crystal; symmetry; case; functional; result; expt.
high-temperature Ru2Ge3; -; (112) surface plane; PET-MAD; machine learning force field (MLFF) energy of nondissociative H2S adsorption at MLFF-relaxed geometries -1.43 eV; -
AlAg4Ca; Cmmm; -; DFT (r2SCAN); "mass per unit volume 6.88 g cm⁻³; energy relative to the most stable decomposition products -2 meV per atom; cohesion energy 3.08 eV per atom; electronic density of states at the Fermi level N(EF) 0.42 per eV per atom"; -
Th2S3-type Ti2O3; Pnma; -; DD-r2SCANH; calculated band gap Eg 0.57 eV; Ti2O3 (corundum, R-3c): band gap 0.1 eV (earlier experiment)
CuIn3Sb2Te2; P-4m2; -; hybrid DFT (HSE06); ΔHf -0.32 eV per atom; -